With DFT-r2SCAN, we obtain for Hf1 Ru1 Sc1 (Pmmm) (+0.75% uniaxial strain along [010]) a unit-cell parameter a of 4.554 Å, a b lattice parameter of 4.623 Å, a length of lattice vector c of 10.70 Å, a crystallographic density D_x of 9.566 g/cc, a ⟨d_NN⟩ of 2.820 Å and a d_min(Sc–first shell) of 2.745 Å.
With DFT-r2SCAN, we obtain for Co6 Ta7 (R-3m) a unit-cell parameter a of 4.935 Å, a length of lattice vector c of 26.04 Å, a crystallographic density D_x of 14.70 g/cc, a ⟨d_NN⟩ of 2.540 Å, a d_min(Co–first shell) of 2.410 Å and a longest center-to-vertex distance in the Co coordination polyhedron of 3.007 Å.
Calculations on Bi2 O6 W1 (Aea2) with DFT-HSE06 yield a unit-cell parameter a of 5.491 Å, a b lattice parameter of 16.69 Å, a length of lattice vector c of 5.545 Å, a crystallographic density D_x of 9.123 g/cc, a ⟨d_NN⟩ of 1.962 Å and a d_min(O–first shell) of 1.781 Å. Experimentally, Bi2 O6 W1 (Aea2) has a = 5.461 Å (nanostructure, powder XRD, on the paper's own axes). Experimentally, Bi2 O6 W1 (Pca21) has a density of 9.5 g/cm³.
With DFT-PBEsol, we obtain for Co4 Cu1 Pd1 (P-6) (-0.8% uniaxial strain along [11-20]) a unit-cell parameter a of 4.378 Å, a length of lattice vector c of 4.115 Å, a crystallographic density D_x of 9.925 g/cc, a ⟨d_NN⟩ of 2.485 Å, a d_min(Co–first shell) of 2.464 Å and a longest center-to-vertex distance in the Co coordination polyhedron of 2.634 Å.
Calculations on BiO2 (C2/c) with DFT-PBEsol yield a unit-cell parameter a of 12.30 Å, a b lattice parameter of 5.209 Å, a length of lattice vector c of 5.582 Å, a crystallographic density D_x of 9.446 g/cc, a ⟨d_NN⟩ of 2.118 Å and an interaxial angle β in the conventional cell of 108.7 deg. In experiments on it, a = 12.367, b = 5.118, c = 5.567 Å (powder diffraction, on the paper's own axes).
Calculations on Al1 Mn1 (P4/mmm) with DFT-PBEsol yield a unit-cell parameter a of 2.726 Å, a length of lattice vector c of 3.437 Å, a crystallographic density D_x of 5.325 g/cc, a ⟨d_NN⟩ of 2.583 Å, a d_min(Mn–first shell) of 2.583 Å and a longest center-to-vertex distance in the Mn coordination polyhedron of 2.726 Å. As measured, it has a = 2.77, c = 3.54 Å (τ, tetragonally distorted CsCl type). As measured, Al1 Mn1 (τ (L1_0), P4/mmm) has a density of 5.2 g/cm³.
Calculations on γ′-TiCo3 with DFT-PBEsol yield a unit-cell parameter a of 3.556 Å, a crystallographic density D_x of 8.299 g/cc, a ⟨d_NN⟩ of 2.514 Å, a d_min(Ti–first shell) of 2.514 Å and a longest center-to-vertex distance in the Ti coordination polyhedron of 2.514 Å. Experiment gives TiCo3 (Pm-3m) a = 3.613 Å (cubic).
With HSE06+D3, we obtain for Al1 Ga3 Se3 Te1 (P3m1) (+0.5% biaxial strain in the (0001) plane) a unit-cell parameter a of 3.857 Å, a length of lattice vector c of 33.23 Å, a crystallographic density D_x of 4.661 g/cc, a ⟨d_NN⟩ of 2.492 Å, a d_min(Al–first shell) of 2.474 Å and a longest center-to-vertex distance in the Al coordination polyhedron of 2.607 Å.